First-principles data

BEEF-vdW run on orthorhombic Cu2ZnPbS2Se2 (space group Fmm2) finished: D(E) averaged from about 0.2 eV below to about 0.2 eV above EF = 0.413 states/eV per atom
PET-OMat-S (machine-learned potential) run on monoclinic Ir5Pt3Ni2 (space group Cm), Cm configuration, 55% heteroatomic pairs finished: ΔHf = 0.1 eV/atom
PBEsol run on tetragonal MgLi2TiS4 (space group I-42m) finished: D_calc = 2.125 g/cm^3, mean nearest-neighbor separation = 2.325 Å, lattice parameter along the a axis = 5.491 Å, c lattice constant = 11.11 Å, average distance from the Ti site to its 4 nearest neighbors = 2.260 Å
PBEsol run on YbHOSe (space group P21/m) (remark: without LO-TO splitting) finished: highest-frequency Γ mode without LO–TO splitting = 3416 cm-1
r2SCAN run on trigonal PbMn2S6 (space group P-31m) (remark: not the ground state) finished: ΔHf = -0.5 eV/atom
PET-OMat-S (machine-learned potential) run on cubic La6LuSe8 (space group Fm-3m) finished: ΔHf = -2.0 eV/atom
PBEsol run on rhombohedral ZnIn4P4Se (space group R3m), (0001)-plane biaxial strain: +1.6% finished: V/N = 25 A^3/atom
r2SCAN run on monoclinic KP3O8 (space group C2/m) finished: ΔHf = -2.3 eV/atom
PBEsol run on tetragonal ZnZr4In5 (space group P4/mmm) (remark: without LO-TO splitting) finished: highest-frequency Γ mode without LO–TO splitting = 190 cm-1
r2SCAN run on Ag3InGa2Se6 (space group C2/m), +4.5% uniaxial strain along [100], other dimensions held finished: mean nearest-neighbor separation = 2.672 Å, minimum first-shell coordination distance d_min of Ag = 2.757 Å, distance from Ag to its farthest first-shell neighbor = 2.955 Å
PBEsol run on cubic TiPdGe (space group F-43m) finished: Voigt–Reuss–Hill shear modulus = 55.02 GPa, E_Hill = 147.1 GPa, energy relative to the Pnma phase = 117.3 meV atom⁻¹, VRH Poisson's ratio = 0.337, polycrystalline longitudinal sound velocity = 5.495 km s⁻¹
HISS run on monoclinic Mg3LuSc2N3O3 (space group C2/m) finished: electron effective mass m* = 0.31 m_e
PET-OMat-S (machine-learned potential) run on Cr3W6Mo2 (space group C2/m) finished: bulk modulus B0 = 261 GPa
HSE06 run on Ba4CaTe5 (space group R-3m), +3% biaxial strain in the (0001) plane, other dimensions held finished: calculated energy gap = 2.3 eV
TM run on cubic Cr3Mo5 (space group Im-3m) finished: V/N = 14 A^3/atom
r2SCAN+rVV10 run on La2BiAs (space group P4/mmm) finished: D(E) averaged from about 0.2 eV below to about 0.2 eV above EF = 0.064 states/eV per atom
SevenNet-l3i5 (machine-learned potential) run on monoclinic V3Nb7 (space group C2/m) (remark: without LO-TO splitting) finished: highest-frequency Γ mode without LO–TO splitting = 221 cm-1
MN12-L run on tetragonal Au5Al2 (space group I4/mmm), at a pressure of 2.5 GPa finished: D(E) averaged from about 0.2 eV below to about 0.2 eV above EF = 0.260 states/eV per atom
SCAN run on tetragonal CaHfPb2O6 (space group P4mm) (remark: doubtful) finished: harmonic average of the effective mass of holes over crystal directions = 1.759 m_e
r2SCAN run on monoclinic Fe5Co2Ni5 (space group C2/m) finished: net magnetic moment μ = 1.8 Bohr magnetons per atom
r2SCAN run on tetragonal BaNb5O8 (space group P4/m) finished: ΔHf = -2.7 eV/atom
LDA (VWN) run on D019 Fe3Ga (space group P63/mmc), ↑↑↓ spin order finished: calculated energy gap = 0.0 eV
r2SCAN run on monoclinic YCuTe2 (space group C2/m) finished: ΔHf = -1.1 eV/atom
HSE06 run on cubic Hf4O (space group Pm-3m) finished: D(E) averaged from about 0.2 eV below to about 0.2 eV above EF = 0.440 states/eV per atom
HSE06 run on tetragonal Hf4CO (space group I41md) finished: D(E) averaged from about 0.4 eV below to about 0.4 eV above EF = 0.303 states/eV per atom
PBEsol run on CrCo3 (space group Pmmm) finished: net magnetic moment μ = 0.5 Bohr magnetons per atom
r2SCAN+D3(BJ) run on orthorhombic mercury(II) oxide, uniaxial strain ∥ [100]: -1.5% finished: lattice parameter along the a axis = 6.586 Å, lattice parameter b = 5.515 Å, c lattice constant = 3.568 Å, D_calc = 11.10 g/cm^3, mean nearest-neighbor separation = 2.054 Å, minimum first-shell coordination distance d_min of O = 2.054 Å [measured: HgO (Pnma): a = 6.613, b = 5.521, c = 3.522 Å (diffraction, on the paper's own axes); unstrained HgO (Pnma): density = 11.14 g/cm³ (293 K, red form)]
mBJ run on cubic HfFe2Ge (space group Fm-3m) (remark: doubtful) finished: electron effective mass m* = 1.55 m_e
r2SCAN run on rhombohedral In2MoWN6 (space group R3) finished: harmonic average of the effective mass of holes over crystal directions = 0.923 m_e, median energy of optical excitations = 4.112 eV
vdW-DF3-opt2 run on cubic LaCuO3, at a pressure of 8 GPa finished: V/N = 11 A^3/atom [measured: LaCuO3 (P4/mmm) at ambient pressure: volume = 11.59 Å³/atom (diffraction)]
PET-OMat-S (machine-learned potential) run on YRhH6 (space group R-3m) finished: V/N = 8 A^3/atom
r2SCAN0 run on monoclinic In2Ga3P4Sb (space group Cm), uniaxial strain ∥ [010]: +2.4% finished: calculated energy gap = 2.3 eV